compound, space group, case, theory, remark, result, lab value
beta-SnLi, -, "neutral vacancy on the Sn sublattice (site 2 of 2), supercell size: 24 atoms", MGGAC, -, density of states within about 0.4 eV of the Fermi energy 0.245 states/eV per atom, -
intermetallic V5Cr4Ni, "P4/mmm, no. 123", "(101) surface plane, 5.7-Å-thick slab", GGA-PBEsol, -, density of states within about 0.2 eV of the Fermi energy 1.143 states/eV per atom, -
Sr2Pt4Ga3Bi, C222, "neutral Sr vacancy, 30-atom cell", r²SCAN+SOC, -, density of states within about 0.4 eV of the Fermi energy 0.435 states/eV per atom, -
A15 AlNb3, "Pm-3n, no. 223", "Ga atom occupying an Al lattice site, 25% Ga doping", HSE06, "doubtful: the cells may differ in a second way, such as a distortion that only some of them made, so their differences needn't come from the stated change", density of states within about 0.4 eV of the Fermi energy 0.950 states/eV per atom, -
intermetallic Ca3Zn8In3, "C2/m, no. 12", "Cd atom occupying an In lattice site (8-fold site), 1/6 substitution", GGA-PBEsol, -, density of states within about 0.4 eV of the Fermi energy 0.388 states/eV per atom, -
BaSrCdAs2, Cmc21, "(110) surface, 8.7 Å film", r²SCAN, -, valence band maximum below the vacuum level 2.9 eV, -
LaNi3GaB (lanthanum nickel gallium boride), "P-31m, no. 162", "neutral Ni on the B site, 36 atoms per supercell, pure elements as reference", r²SCAN, -, formation energy 1.9 eV, -
intermetallic Ti4InGa, "C2/m, no. 12", "(110) surface plane, 11.4-Å-thick slab", r²SCAN, -, calculated band-gap energy 0.0 eV, -
CsYHgSe3 (cesium yttrium mercury selenide), "Cmcm, no. 63", -, PET-OMat-S+D3(BJ) (machine-learned potential), -, volume per atom 31 A^3/atom, "volume 30.65 Å³/atom (153 K, diffraction)"
intermetallic CaSn2Bi2, "P21/m, no. 11", -, BEEF-vdW, -, density of states within about 0.4 eV of the Fermi energy 0.448 states/eV per atom, -
Ir2NiCu2Al3, Cmm2, "Pd substituting for Ni, 1 in 4", r²SCAN+rVV10, doubtful: it includes the strain energy of another functional's geometry, substitutional energy -0.2 eV, -
BaAu2Sn, R-3m, "(11-20) surface, 11.9 Å film", GGA-PBEsol, -, density of states within about 0.2 eV of the Fermi energy 0.478 states/eV per atom, -
Al7GaP4As4, "P1, no. 1", "neutral O at an interstitial site, supercell size: 32 atoms", HSE06, -, calculated largest gap near E_F 2.037 eV; calculated ε(lowest unoccupied) − ε(highest occupied) 2.037 eV, -
intermetallic SrNi4In2, "I4/mcm, no. 140", -, GGA-PBEsol, -, elastic stiffness constant C33 156.8 GPa; elastic stiffness constant C44 31.65 GPa; Poisson's ratio ν_H in the Hill approximation 0.344; longitudinal acoustic velocity (polycrystalline average) 4.053 km/s; polycrystalline shear wave velocity 1.979 km/s; Debye temperature Θ_D from the average sound velocity 257.6 K, -
intermetallic Mn2RhGa, "F-43m, no. 216", -, GGA-PBEsol, not the ground state, largest local spin magnetic moment μ_spin 3.167 Bohr magnetons, -
ZnMg2S2Se, "Cmc21, no. 36", "(110) surface plane, 12.0-Å-thick slab", HISS, -, calculated E_g^dir 4.444 eV, -
Ba2Sr7, P-3m1, "(10-11) surface, 10.5 Å film", HISS, -, calculated band-gap energy 0.0 eV, -
ScSe2, P-1, "sheet, 1 layer", SCAN+rVV10, doubtful, hole conductivity effective mass (directional harmonic mean) 0.874 m_0, -
La8Sb2Te4SeS, C2/m, -, GGA-PBEsol, -, polycrystalline shear wave velocity 2.188 km/s; Debye temperature Θ_D from the average sound velocity 230.8 K, -
TaMoB (tantalum molybdenum boride), "Cmcm, no. 63", "(001) surface plane, 6.3-Å-thick slab", r²SCAN, -, WF 3.8 eV, -
Ga5AlP4As2, Cm, -, r²SCAN+D3(BJ)-ATM, -, calculated band-gap energy 1.7 eV, -
intermetallic CaGa2Sn, "Pnma, no. 62", -, PET-OMAD-S (machine-learned potential), -, volume per atom 23 A^3/atom, -
intermetallic Mg2ZrRh, "F-43m, no. 216", "Cd atom occupying a Mg lattice site (next to 4 Mg and 4 Zr), 1/16 substitution", vdW-DF2, doubtful: it includes the strain energy of another functional's geometry, substitutional energy -0.1 eV, -
intermetallic Pd4Au3In2, "C2/m, no. 12", -, SevenNet-l3i5 (machine-learned potential), -, B_0 134 GPa, -